First-principles data

PBEsol gives Sr2ScAlO6 (Fm-3m) a V/N of 12.1 Å^3/atom.
r2SCAN gives GaAl2BP4 (Pm, no. 6) a V/N of 18.1 Å^3/atom.
r2SCAN+D3(BJ)-ATM gives TiSnO4 (I4_1md, no. 109) a V/N of 11.2 Å^3/atom.
HISS gives Cd4S3Te (Amm2) a V/N of 27.3 Å^3/atom.
When unstrained Bi2O2Se (I4/mmm) is measured, the volume is 18.49 Å³/atom (diffraction). r2SCAN gives bismuth oxyselenide (I4/mmm, no. 139) (uniaxial strain ε = +0.5% along [001]) a V/N of 18.7 Å^3/atom.
As measured, NbCr2 (Fd-3m) has a volume of 14.13 Å³/atom (diffraction). PBEsol predicts that cubic Laves phase NbCr2 has a V/N of 13.5 Å^3/atom.
PET-OMat-S (machine-learned potential) gives Al5N4As (Imm2, no. 44) a V/N of 12.4 Å^3/atom.
PBEsol gives YAgZn (P-6m2, no. 187) a V/N of 20.3 Å^3/atom.
PET-OMAD-S (machine-learned potential) gives TiTaWAl (F-43m, no. 216) a V/N of 16.0 Å^3/atom.
r2SCAN predicts that LaIr2B2N (I4/mmm, no. 139) (uniaxial strain ε = +0.8% along [001]) has a V/N of 12.8 Å^3/atom.
PET-OMat-S (machine-learned potential) gives ordered ZrGe0.25Sn0.75 (P-43m, no. 215) a V/N of 33.9 Å^3/atom.
r2SCAN+rVV10 predicts that TiPt4 (I4/m, no. 87) has a V/N of 15.1 Å^3/atom.
GAM gives Fe2Co3Pd (P4mm, no. 99) a V/N of 12.5 Å^3/atom.
PBEsol predicts that RuCoPbO6 (P312, no. 149) (at 8 GPa) (remark: doubtful) has a V/N of 11.1 Å^3/atom.
Measurements on CuBiS2 (Pnma) at ambient pressure find a volume of 21.85 Å³/atom (diffraction). PBEsol gives CuBiS2 (Pnma, no. 62) (at 4.5 GPa) a V/N of 19.9 Å^3/atom.
r2SCAN predicts that TiTa4Mo (C2/m) (+1.5% uniaxial strain along [100]) has a V/N of 17.5 Å^3/atom.
vdW-DF3-opt1 predicts that HfTiGe2O8 (I-4) (at 8 GPa) has a V/N of 9.6 Å^3/atom.
In the lab, MgBaSi (P4/nmm) shows a volume of 27.88 Å³/atom (diffraction). r2SCAN predicts that MgBaSi (P4/nmm) has a V/N of 30.8 Å^3/atom.
SOGGA predicts that Ni4Mg2In5Sn (P-42m, no. 111) has a V/N of 18.8 Å^3/atom.
r2SCAN+D3(BJ)-ATM gives inverse spinel Mg2TiO4 (Imma) a V/N of 10.6 Å^3/atom.
PET-OMat-S (machine-learned potential) predicts that Ca2Pd2Ru2SiGe3 (C2, no. 5) has a V/N of 18.3 Å^3/atom.
EAM (force field) predicts that Pt5Ag4 (I4/mmm, no. 139) has a V/N of 15.3 Å^3/atom.
HISS predicts that Ca4PtPd (C2/m, no. 12) has a V/N of 33.7 Å^3/atom.
PBEsol predicts that PtSi2 (Fm-3m, no. 225) has a V/N of 15.9 Å^3/atom.
PBEsol gives CaMgNb2B8 (Immm) a V/N of 9.8 Å^3/atom.
MS1 gives Zr6CdAg (Pm-3, no. 200) a V/N of 21.6 Å^3/atom.
HSE06 gives Ca4Au4Bi3As (Imm2, no. 44) a V/N of 25.8 Å^3/atom.
HSE06 gives AlNbO4 (I41md) a V/N of 10.2 Å^3/atom.
PBEsol gives SnSi5 (P3m1) (-1.5% biaxial strain in the (0001) plane) a V/N of 21.6 Å^3/atom.
PBEsol gives Co2PdPt5 (I4/mmm, no. 139) a V/N of 14.0 Å^3/atom.
r2SCAN predicts that ordered In0.5Ga0.5N (P-4m2, no. 115) (biaxial ε∥ = -2%, (100) plane) has a V/N of 13.1 Å^3/atom.
PBEsol gives Zr3C2 (R3m, no. 160) a V/N of 15.3 Å^3/atom.